Simulation summary

- tetragonal BiAuKBr (#129): optB86b-vdW crystal density 6.46 g/cm^3, decomposition energy (negative if stable) 293 meV per atom, N(EF) 0.08 per eV per atom
- monoclinic WAlO₄ (#12), temperature: 300: Boltzmann equation in r2SCAN κl,avg at T = 300 K (r²SCAN) 32.8 W/(m·K), lattice thermal conductivity along the least conductive direction at 300 K (BTE, r2SCAN) 19.39 W/(m·K), ratio of largest to smallest principal lattice thermal conductivity at 300 K from the phonon Boltzmann equation at the r²SCAN level 2.32, average relative linewidth ⟨Γ/ω⟩ at 300 K from the r2SCAN phonon Boltzmann equation 0.88 %, off-diagonal share of the lattice thermal conductivity at 300 K from r2SCAN Boltzmann transport 1.46 %
- tetragonal AuAgLi₄Sb₂ (112) surface (#115): DFT (r2SCAN) E_surf 0.49 J m⁻²
- orthorhombic Hg₂BaAs₂ (#62): DFT (r2SCAN) E_form -0.56 eV/atom
- orthorhombic B₂O₃ (boron oxide) (#63): DFT (r2SCAN) average volume per atom 10.0 Å3/atom; vs measured: B2O3 (P3121): volume = 9.05 Å³/atom (diffraction)
- trigonal ZrInSe₃ (#164): r2SCAN+rVV10 compression modulus 31 GPa
- cubic WTa₇ (#200): DFT (r2SCAN) E_form 0.02 eV/atom
- monoclinic HfTiO₄ (hafnium titanate) (#15): DFT (r2SCAN) compression modulus 233 GPa; vs measured: HfTiO4 (columbite-type (alpha-PbO2), disordered cations, Pbcn): bulk modulus = 147 GPa (ceramic, 300 K, high-pressure x-ray diffraction)